crystal; symmetry; system; theory; remark; result; experiment
CdZn2SeTe2; P3m1; (11-20) surface, 6.4 Å film; HSE06; -; EA 3.4 eV; -
wurtzite zinc monoselenide; P63mc; (11-20) surface, d_slab = 10.1 Å; HSE06; -; EA 3.5 eV; ZnSe (F-43m): electron affinity 4.06 eV
LiCdO2; R-3m; (11-20) surface, d_slab = 9.6 Å; vdW-DF-C09; -; work function φ 5.4 eV; -
InGaSeTe; Cm; 2D form, 2 ML; LDA; -; EA 4.6 eV; -
kesterite-type CZGeSe; -; substitutional manganese on the copper site (site 1 of 2), Mn doping level: 25%; PBE; -; "total magnetic moment per cell 4.094 μ_B; largest single-site spin moment (m_max) 4.297 μ_B"; -
InSn; P63/mmc; (10-10) surface, d_slab = 15.9 Å; PBE; -; "mean nearest-neighbour distance 3.077 Å; slab thickness between the outermost nuclei 13.90 Å; closest atom–atom distance 3.037 Å"; -
FeNiB2; Pmc21; (010) surface, d_slab = 3.9 Å; PBEsol; doubtful; work function φ 5.4 eV; -
ordered Sn0.5Ge0.5Se; P21/m; 2D form, 2 ML; HSE06@PBE; -; EA 3.8 eV; -
L11 PtCu; R-3m; (11-20) surface, d_slab = 8.2 Å; PBEsol; -; N(E) within ~0.2 eV of EF 0.833 states/eV per atom; -
TiPS3; R-3; -; r²SCAN; -; DOS at the Fermi level 0.252 states/eV per atom; -
ordered GeS0.5Se0.5; P21/m; 2D form, 4 ML; rev-vdW-DF2; -; valence band maximum below the vacuum level 4.9 eV; GeS0.5Se0.5 (alloy, Pnma): ionisation energy 5.6 eV (XPS)
BiCuSeO; P4/nmm; -; PBE; -; "a-axis lattice constant 3.955 Å; c lattice constant 9.098 Å"; a = 3.926, c = 8.925 Å (tetragonal layered, XRD refinement)
palladium; Fm-3m; substitutional zinc, sublattice concentration 1/27; PET-OMat-S (machine-learned potential); -; energy of substitution -1.5 eV; -
BaSrNF; R3m; -; HSE06@PBE; -; calculated direct band gap 2.682 eV; -
Ba3TiO5; I4/mcm; -; SevenNet-0 (machine-learned potential); -; cell volume per atom 18 Å³/atom; -
ScAl2InO6; Cm; -; SCAN; -; average electron effective mass 0.47 m_0; -